When Hf3S5Se (alloy, P-3m1) is measured, the band gap is 1.73 eV (300 K, optical absorption edge). Within LDA (VWN), Hf3S5Se in Cm is found to have a theoretical lowest direct bandgap of 0.899 eV.
Within r²SCAN, intermetallic TaMnCoGa in No. 216 is found to have a cell volume per atom of 12.8 A^3/atom.
Within HISS, MgCu2GeTe4 in No. 121 is found to have an effective mass of electrons of 0.31 mₑ.
Y2O2ClI in No. 99 was studied in GGA-PBEsol, where its static dielectric constant ε_0 equals 15.4.
Ba2Ag2AsSb in No. 187 was studied in PET-MAD-S 1.6 (machine-learned potential), where its bulk modulus B_0 equals 46 GPa.
Within GGA-PBEsol, intermetallic NbNi in No. 11 is found to have a volumetric mass density of 9.099 g/cm³, an average nearest-neighbor distance of 2.556 Å, an a of 2.695 Å, a b of 4.335 Å, a cell parameter along the c axis of 4.753 Å and a β angle of the conventional unit cell of 94.60 deg.
Within MACE-MPA-0 (machine-learned potential), RuIrGe2 in P4/mmm is found to have a bulk modulus B_0 of 240 GPa.
NbSiAs in No. 129 ((110) plane strained biaxially by -1%) was studied in GGA-PBEsol, where its λ equals 0.197 and its electronic MFP λ_e (T = 300 K) equals 12.97 nm.
In experiments on B (R-3m) at ambient pressure, the volume is 7.32 Å³/atom (diffraction). alpha-rhombohedral B (at p = 5 GPa) was studied in GGA-PBEsol, where its cell volume per atom equals 7.0 A^3/atom.
intermetallic CoPdNi4 in No. 156 (+1.2% axial strain in the [11-20] direction) was studied in r²SCAN, where its a equals 2.539 Å, its cell parameter along the c axis equals 12.26 Å, its volumetric mass density equals 9.630 g/cm³, its average nearest-neighbor distance equals 2.459 Å, its shortest Pd–neighbor distance in the first coordination shell equals 2.539 Å and its longest center-to-vertex distance in the Pd coordination polyhedron equals 2.654 Å.
As measured, Al (Fm-3m) has a plasma energy of 15 eV and a product of resistivity and mean free path of 7.6 10⁻¹⁶ Ω m² (single crystal, by Fuchs' model, residual resistivity against thickness). Al in No. 225 was studied in TM, where its electronic density of states near the Fermi level (within about 0.2 eV) equals 0.376 states/eV per atom, its average electron speed at the Fermi level equals 14.57 10⁵ m/s, its Drude plasma energy ħω_p averaged over directions equals 12.20 eV and its ρ × λ (directional average) equals 5.129 10⁻¹⁶ Ω m².
Within GGA-PBEsol, MgHgZn2S4 (magnesium mercury zinc sulfide) in No. 160 is found to have an effective mass of electrons of 0.14 mₑ.
ordered MoAs0.5P0.5 in No. 31 was studied in GGA-PBEsol, where its cell volume per atom equals 15.0 A^3/atom.
Al3PAsSb in No. 44 was studied in sX-LDA, where its theoretical band-gap energy equals 1.41 eV.
HgZnSe2 in Pna21 was studied in r²SCAN, where its theoretical band-gap energy equals 0.51 eV.
SnSi3CGe3 in No. 156 was studied in AM05, where its electronic density of states near the Fermi level (within about 0.2 eV) equals 0.056 states/eV per atom.
BaBiPO6 in P312 was studied in r²SCAN, where its static dielectric constant ε_0 equals 12.3.
Within GGA-PBEsol, Cd3HgS3Te in No. 8 is found to have a Debye temperature from elastic constants of 179.3 K.
Within PBEsol+DMFT, intermetallic MgZrPdAl in No. 216 (keeping the MgZrPdZn lattice) is found to have a max. long-lived d moment (PM state) of 0.026 Bohr magnetons, a max. d-shell μ_inst of 0.749 Bohr magnetons and a m*/m_band of 1.009.
Within HSE03, intermetallic MgHfAg4 in No. 65 (at p = 3 GPa) is found to have an electronic density of states near the Fermi level (within about 0.2 eV) of 0.345 states/eV per atom.
Within HSE, Ti6Si2As in No. 189 is found to have a theoretical band-gap energy of 0.00 eV.
Within MVS, Mg2BiS (magnesium bismuth sulfide) in No. 166 is found to have a theoretical band-gap energy of 0.00 eV.
Within BEEF-vdW, CaYbCo4Ge4 in Cmmm is found to have an electronic density of states near the Fermi level (within about 0.4 eV) of 0.583 states/eV per atom.
Within PBEsol+U+D3(BJ)-ATM, Mg6ZrO8 (magnesium zirconium oxide) in No. 225 is found to have a Hill shear modulus of 98.25 GPa, a modulus of elasticity (Hill average) of 237.9 GPa, a second-order elastic constant C11 of 236.1 GPa, a second-order elastic constant C12 of 87.70 GPa and a second-order elastic constant C44 of 118.6 GPa.